According to EAM (force field), Co5Al (space group P-62m) has a volume of 10.8 Å³ per atom.
At the DFT (PBEsol) level, LaCr4Se8 (space group R-3m) (no spin) shows a volume of 21.6 Å³ per atom.
At the r²SCAN+rVV10 level, Ba3La6CoCu2 (space group P-31c) shows a volume of 37.6 Å³ per atom.
According to MS-PBEl, NbPd (space group P4/nmm) has a volume of 16.4 Å³ per atom.
At the r²SCAN+SOC level, Na3InCl6 (space group R3) (at 3 GPa) shows a volume of 22.7 Å³ per atom.
According to PET-OMat-S (machine-learned potential), MgCo2BiO6 (space group R3) (at 8 GPa) has a volume of 9.9 Å³ per atom.
According to r2SCAN meta-GGA, Rb2CuAuC4 (space group P4/mmm) has a volume of 25.6 Å³ per atom.
At the EAM (force field) level, MgNi2 (space group Fd-3m) shows a volume of 14.7 Å³ per atom. Experimentally, MgNi2 (P63/mmc) has a volume of 13.29 Å³/atom (diffraction).
According to r²SCAN+D3(BJ), MoSeTe (space group Pm) (-0.5% biaxial strain in the (001) plane) has a volume of 23.2 Å³ per atom.
At the r2SCAN meta-GGA level, Ru2Co3PtAl6 (space group P4/mmm) shows a volume of 12.5 Å³ per atom.
According to r2SCAN meta-GGA, HgZn2SeTe2 (space group P3m1) has a volume of 28.8 Å³ per atom.
According to rVV10, CrRuTe (space group Cmcm) (at 4 GPa) has a volume of 19.2 Å³ per atom.
According to r2SCAN meta-GGA, SrMn3O4 (space group P4/mmm) has a volume of 13.7 Å³ per atom.
At the PET-MAD-S 1.6 (machine-learned potential) level, Ga7As3Sb4 (space group R3) shows a volume of 26.1 Å³ per atom.
According to CHGNet 0.3.0 (machine-learned potential), zinc-blende cadmium selenide has a volume of 29.9 Å³ per atom. Experiment gives CdSe (P63mc) a volume of 28.05 Å³/atom (diffraction).
At the DFT-LDA level, GaAlP2 (space group P3m1) (+2% biaxial strain in the (0001) plane) shows a volume of 20.7 Å³ per atom.
At the SevenNet-l3i5 (machine-learned potential) level, Nb3VO8 (space group Pmmm) shows a volume of 12.0 Å³ per atom.
According to PET-MAD-S 1.6 (machine-learned potential), ScZrP2 (space group R-3m) (-2.4% uniaxial strain along [0001]) has a volume of 18.5 Å³ per atom.
According to DFT (PBEsol), HgZnSe2 (space group Cm) (+1.5% uniaxial strain along [11-20]) (remark: doubtful: it relaxed to a cell whose proportions differ from the given one's by over 8%) has a volume of 25.7 Å³ per atom.
At the PET-OMat-S (machine-learned potential) level, Zr4NiGa (space group P4/mcc) (at 12 GPa) shows a volume of 17.6 Å³ per atom.
According to rev-vdW-DF2, Mo3PtS7Te (space group Pm) (-2.4% uniaxial strain along [100]) has a volume of 19.5 Å³ per atom.
According to DFT (PBEsol), C15 ZrCo2 (space group Fd-3m) (+1% biaxial strain in the (001) plane) has a volume of 13.3 Å³ per atom. When unstrained ZrCo2 (Fd-3m) is measured, the volume is 13.89 Å³/atom (diffraction).
According to MACE-MPA-0 (machine-learned potential), Sr2CaMgCl8 (space group Cmmm) (-1% biaxial strain in the (100) plane) has a volume of 29.5 Å³ per atom.
According to HSE06+D3, WMo2Se6 (space group P-6m2) (-3% biaxial strain in the (0001) plane) has a volume of 19.7 Å³ per atom.